Formula & Space group & Case & experiment & Method & Remark & Result \\
\hline
Sr3Ti2SnO9 & #164 & neutral tin antisite on the titanium site, calculated in a cell of 30 atoms & - & HSE06 & - & computed widest gap near the Fermi level 4.297 eV; computed gap between filled and empty levels 4.297 eV \\
TaNbO5 & #10 & chlorine on the oxygen site (site 4 of 6), 1 in every 20 substituted & - & WC & - & net spin moment of the cell 1 μB; largest spin moment on one atom 0.353 μB \\
Sc5Co4Sn(110) surface & #123 & 6.5 Å thick & - & r2SCAN & - & density of states within about 0.2 eV of the Fermi level 0.702 states/eV per atom \\
chalcopyrite silver indium sulfide & #122 & molybdenum on the silver site, 1 in every 8 substituted & - & r2SCAN & - & lattice constant a 5.869 Å; lattice constant c 11.44 Å; mean distance from the doped site to its 4 nearest neighbours 2.321 Å; change in volume per atom 0.081 % \\
Sc3HfC2Sb2 & P3m1 & Ti substituting for Sc (site 2 of 3), 1 in 12 & - & r²SCAN+SOC & doubtful: it includes the strain energy of another functional's geometry & substitution energy 0.36 eV \\
MgZn4S4Te(11-20) surface & #160 & 5.9 Å thick & - & HISS & - & electron affinity 2.95 eV \\
GeAs2Te4 & R-3m & Cl substituting for Ge, 1 in 4 & - & optB88-vdW & - & substitution energy -0.26 eV \\
Ta4Cr & I4/m & - & - & r2SCAN & - & lattice constant a 7.279 Å; lattice constant c 3.169 Å; density 15.34 g/cm³; mean distance to the nearest neighbour 2.690 Å; shortest distance between two atoms 2.690 Å \\
YPtSn(10-10) surface & #189 & 12.9 Å thick & - & r2SCAN & - & work function 3.28 eV \\
BaZn2Sb2 & #164 & - & - & PET-OMat-S (machine-learned potential) & - & volume 30.0 Å³ per atom \\
YW4O12 & I4/mmm & neutral H interstitial, 34-atom cell & - & HSE06 & doubtful: a missing or small moment may come from starting with too little spin, or none & density of states within about 0.4 eV of the Fermi level 0.225 states/eV per atom \\
VIr2Te3Se3 & #8 & - & - & SevenNet-0 (machine-learned potential) & - & transverse speed of sound in a polycrystal 1.589 km/s; elastic Debye temperature 188.2 K \\
Cs2TeI4(101) surface & #139 & 12.9 Å thick & - & r²SCAN+D3(BJ)-ATM & - & surface energy 0.11 J/m² \\
Ba3Fe2SnO9 & #123 & aluminum on the iron site, 1 in every 4 substituted & - & HSE06 & - & density of states within about 0.4 eV of the Fermi level 0.033 states/eV per atom; spin polarisation near the Fermi level 26.68 %; net spin moment of the cell 11 μB; largest spin moment on one atom 3.926 μB \\
Au3Zn13 & #38 & neutral zinc monovacancy (site 1 of 7), calculated in a cell of 32 atoms & - & r2SCAN & - & density of states within about 0.4 eV of the Fermi level 0.270 states/eV per atom \\
Nd2Sn2O7 (neodymium stannate) & #227 & - & ordered moment 1.708 μB (pyrochlore, powder, for Nd, 0.06 K, quoted from earlier experiment) & PBEsol & - & largest spin moment on one atom 2.875 μB \\